{"formula": "VMo₃Se₇Te", "sg": "Cm", "case": "two-dimensional (2D) nanosheet, 1L", "xc": "HSE06+D3(BJ)", "remark": "doubtful", "E_vac − E_F [eV]": 5.69}
{"formula": "Ti2Ta2C3", "sg": "C2/m", "case": "(001) surface, 10.4 Å film", "xc": "HSE06", "E_vac − E_F [eV]": 3.23}
{"formula": "CuAg₂(100) surface", "sg": "P4/nmm", "case": "thickness t = 9.9 Å", "xc": "HSE06", "E_vac − E_F [eV]": 4.04}
{"formula": "RhW(101) surface", "sg": "P4/mmm", "case": "thickness t = 8.9 Å", "xc": "r2SCAN", "E_vac − E_F [eV]": 5.08}
{"formula": "GaCu₂Zr(101̄0) surface", "sg": "P6₃/mmc", "case": "thickness t = 3.6 Å", "xc": "HSE06", "E_vac − E_F [eV]": 3.60}
{"formula": "In₅S₇(110) surface", "sg": "C2/m", "case": "thickness t = 10.8 Å", "xc": "rev-vdW-DF2", "E_vac − E_F [eV]": 5.52}
{"formula": "Se (selenium)", "sg": "Pm3̄m", "case": "(111)-oriented surface, thickness t = 16.1 Å", "xc": "WC", "E_vac − E_F [eV]": 5.06, "experiment": "Se (gray, P3121): work function = 5.9 eV (listed as electronic, not thermal, work function)"}
{"formula": "Cu₂O (copper(I) oxide)", "sg": "P4₃2₁2", "case": "(101)-oriented surface, thickness t = 3.5 Å", "xc": "vdW-DF2", "E_vac − E_F [eV]": 5.21, "experiment": "Cu2O (Pn-3m): work function = 4.9 eV (photoemission spectroscopy)"}
{"formula": "NbMo2", "sg": "P-3m1", "case": "(10-10) surface, 3.9 Å film", "xc": "PBEsol", "E_vac − E_F [eV]": 4.07}
{"formula": "Mo₂TaS₆", "sg": "Cm", "case": "two-dimensional (2D) nanosheet, 2L", "xc": "vdW-DF3-opt2", "E_vac − E_F [eV]": 6.08}
{"formula": "Ga₂Zr₂Hf(100) surface", "sg": "P4/mbm", "case": "thickness t = 3.6 Å", "xc": "PBEsol", "E_vac − E_F [eV]": 3.86}
{"formula": "In₂Pd₂Sc(0001) surface", "sg": "P3̄m1", "case": "thickness t = 5.5 Å", "xc": "r2SCAN", "E_vac − E_F [eV]": 4.32}
{"formula": "Y3MnAl3Si2", "sg": "P-62m", "case": "(10-10) surface, 5.9 Å film", "xc": "HSE06", "remark": "not the ground state; doubtful", "E_vac − E_F [eV]": 3.06}
{"formula": "Zn₄Pd₂Pt₃(112̄0) surface", "sg": "P3̄m1", "case": "thickness t = 8.5 Å", "xc": "BLYP", "E_vac − E_F [eV]": 4.44}
{"formula": "In₃Zn₂(100) surface", "sg": "P4/mbm", "case": "thickness t = 14.4 Å", "xc": "HSE06", "E_vac − E_F [eV]": 4.07}
{"formula": "Pd₂MgSb(110) surface", "sg": "Fm3̄m", "case": "thickness t = 6.8 Å", "xc": "MGGAC", "E_vac − E_F [eV]": 4.58}
{"formula": "Sn₄NiIr(101) surface", "sg": "P4/mmm", "case": "thickness t = 7.2 Å", "xc": "PBEsol", "E_vac − E_F [eV]": 4.25}
{"formula": "Bi₃Te₂Se₂(110) surface", "sg": "C2/m", "case": "thickness t = 12.5 Å", "xc": "HSE06", "E_vac − E_F [eV]": 4.06}
{"formula": "NaPoSe2", "sg": "I41/amd", "case": "(101) surface, 10.7 Å film", "xc": "HSE06", "E_vac − E_F [eV]": 4.00}
{"formula": "AlGa₂Ca₄(101̄1) surface", "sg": "R3̄m", "case": "thickness t = 8.7 Å", "xc": "PBEsol", "E_vac − E_F [eV]": 2.87}
{"formula": "4Hb-tantalum(IV) sulfide", "case": "two-dimensional (2D) nanosheet, 3L", "xc": "rMS-RPBEl", "E_vac − E_F [eV]": 4.97, "experiment": "TaS2 (P-3m1): work function = 5.2 eV"}
{"formula": "BaPt4Si4", "sg": "I4/m", "case": "(100) surface, 16.9 Å film", "xc": "r2SCAN+SOC", "E_vac − E_F [eV]": 4.23}
{"formula": "Sn₂NiLa₆(111) surface", "sg": "Fm3̄m", "case": "thickness t = 5.9 Å", "xc": "HSE06", "E_vac − E_F [eV]": 2.81}
{"formula": "MoTaSe₄", "sg": "Pm", "case": "two-dimensional (2D) nanosheet, 3L", "xc": "rVV10", "E_vac − E_F [eV]": 5.60}